Simulation summary

* GeN2Zn [R-3m]: GGA-PBEsol volume per atom 13.0 Å³/atom; vs experiment: GeN2Zn (Pna21): volume = 11.40 Å³/atom (diffraction)
* C22H12N2O2S [P-1], under an applied pressure of 3 GPa: HSE06+D3(BJ) (remark: doubtful: the cell isn't fully relaxed) volume per atom 8.6 Å³/atom; vs experiment: C22H12N2O2S (P-1) at ambient pressure: volume = 10.21 Å³/atom (173 K, diffraction)
* scheelite-type GeO4Zr, biaxially strained by -0.5% in the (001) plane: HSE06 volume per atom 10.3 Å³/atom; vs experiment: unstrained GeO4Zr (I41/a): volume = 10.41 Å³/atom (diffraction)
* Ba2CdZn7 [P-4m2]: r²SCAN volume per atom 22.8 Å³/atom
* Cu4GeS8SiZn2 [C2], under uniaxial strain of +1% in the [010] direction: HSE06 volume per atom 18.7 Å³/atom
* HgSSn [P3m1]: LDA volume per atom 23.3 Å³/atom
* Zn4Hg2S5Se [P3m1]: r²SCAN volume per atom 22.1 Å³/atom
* Ge3PbTe4 [R3m]: PET-OMat-S (machine-learned potential) volume per atom 31.2 Å³/atom